Calculated properties

1. ordered Cd0.25Zn0.5Hg0.25Se0.25Te0.75 (space group No. 8), +1% biaxial strain parallel to (001): HSE06 lattice constant a 8.911 Å, lattice constant b 8.878 Å, lattice constant c 6.215 Å, density 6.116 g/cm³, mean distance to the nearest neighbour 2.632 Å, shortest distance from Te to its first shell of neighbours 2.673 Å
2. AuCuF6 (space group No. 148): HSE06 (remark: doubtful) calculated band gap 0.56 eV
3. SrCa2NSb (space group No. 123): GLLB-SC calculated band gap 1.55 eV
4. MgLaRhSi2 (space group No. 119): PBEsol volume 18.4 Å³/atom
5. Mg2Pd3Sb (space group No. 164): AM05+SOC density of states within about 0.2 eV of the Fermi level 0.356 states/eV per atom
6. In4BAsP2Sb2 (space group No. 8): r2SCAN (remark: doubtful: the gap is so narrow that the bands may be inverted) electron effective mass 0.04 m_e
7. Li2AlRhO4 (space group No. 10): r2SCAN lowest optical phonon at the zone centre (negative if imaginary) 165.2 cm⁻¹, mean electronic relative permittivity 4.348, long-wavelength refractive index (mean over directions) 2.085
8. CaZn2GaAl (space group No. 44): PBEsol lowest optical phonon at the zone centre (negative if imaginary) 103.3 cm⁻¹, electron-phonon coupling constant λ 0.382, electrons' mean free path at 300 K 10.73 nm
9. AgTlTe (space group No. 62), -0.8% biaxial strain parallel to (001): HSE06 lattice constant a 8.683 Å, lattice constant b 4.873 Å, lattice constant c 8.113 Å, density 8.511 g/cm³, mean distance to the nearest neighbour 3.017 Å, shortest distance from Te to its first shell of neighbours 2.836 Å [experiment: AgTlTe (Pnma): a = 8.775, b = 4.867, c = 7.763 Å (diffraction, on the paper's own axes)]
10. AlGa3N3As (space group No. 8): PBEsol (remark: without LO-TO splitting) highest zone-center phonon 605 cm-1
11. Hg4AsP7 (space group P1): HSE06 formation energy -0.03 eV/atom
12. ordered Ge0.5Si0.5O2 (space group No. 65), in the unit cell of SnSiO4: HSE06 calculated smallest direct gap 3.046 eV
13. Ba2CaB2Te2Se4 (space group P-1): PBEsol volume 28.6 Å³/atom
14. ordered Mg1.5Zn0.5SiO4 (space group No. 164): rigid-ion Morse (force field) elastic constant C44 68.18 GPa, Poisson's ratio (Hill average) 0.318, longitudinal speed of sound in a polycrystal 7.001 km/s, transverse speed of sound in a polycrystal 3.620 km/s, elastic Debye temperature 548.0 K
15. Sc6Ir3NiPd2 (space group No. 65): PBEsol volume 16.5 Å³/atom
16. AgAuS (space group P21/m), +2% biaxial strain in the (100) plane: r²SCAN+D3(BJ) energy relative to the unstrained cell 3.244 meV/atom, mean in-plane stress, positive in tension 1.129 GPa
17. RhP (space group Cmcm): PBEsol electron-phonon coupling constant λ 0.467, electrons' mean free path at 300 K 5.772 nm
18. W2NbC2Si (space group No. 38): HSEsol+SOC density of states within about 0.2 eV of the Fermi level 0.315 states/eV per atom
19. SrAu5 (space group No. 191): r2SCAN (remark: doubtful) density of states within about 0.2 eV of the Fermi level 0.386 states/eV per atom
20. GaAl3N2Sb2 (space group P3m1): PET-OMat-S (machine-learned potential) lowest optical phonon at the zone centre (negative if imaginary) -34.40 cm⁻¹
21. ScZrRh6 (space group No. 123): r²SCAN+SOC density of states within about 0.2 eV of the Fermi level 0.860 states/eV per atom
22. AgIn3P2Se2 (space group No. 115): MACE-MPA-0 (machine-learned potential) volume 27.8 Å³/atom
23. MgHgBeS3 (space group No. 44): PET-OMAD-S (machine-learned potential) lowest optical phonon at the zone centre (negative if imaginary) 38.37 cm⁻¹
24. boron phosphide (space group No. 187), -1% uniaxial deformation along [1-100]: GFN1-xTB (tight binding) energy relative to the unstrained cell 1.765 meV/atom, uniaxial stress, positive in tension -3.556 GPa